Computed values

sodium hydroselenide [P2_1/m, No. 11] ([001], [010] shear strain component = +1.5%) was studied in HSE06, where its average nearest-neighbor distance equals 1.886 angstrom, its shortest H–X distance (X in the first shell) equals 1.471 angstrom and its largest H–ligand distance in the first coordination shell equals 1.471 angstrom.

Pd6AuCu [P4/mmm, No. 123] (-1.2% uniaxial strain parallel to [001]) was studied in LDA (remark: doubtful), where its density of states within about 0.2 eV of the Fermi energy equals 1.056 states/eV per atom.

Cs4Ag2AsSb [Amm2] was studied in PBEsol, where its mh* (harmonic average over directions) equals 1.069 m₀.

Within DD-r2SCANH, ordered Al0.625Ga0.375N [C222, No. 21] (+1.5% uniaxial strain parallel to [100]) is found to have a calculated bandgap of 4.27 eV.

Within OFR2, TaPt2 [Fd-3m] is found to have a cell volume per atom of 16.2 Å^3/atom. Experimentally, TaPt2 (Cmcm) has a volume of 15.90 Å³/atom (diffraction).

Within r2SCAN+rVV10, WCoCu [I4mm, No. 107] is found to have a cell volume per atom of 12.3 Å^3/atom.

Zr2Nb4Mo2Si3Ge [C2, No. 5] was studied in r2SCAN, where its average nearest-neighbor distance at the 15-coordinate Nb site equals 3.058 angstrom.

Within SevenNet-0 (machine-learned potential), Rh3Co13 [Cmm2] is found to have a compression modulus of 212 GPa.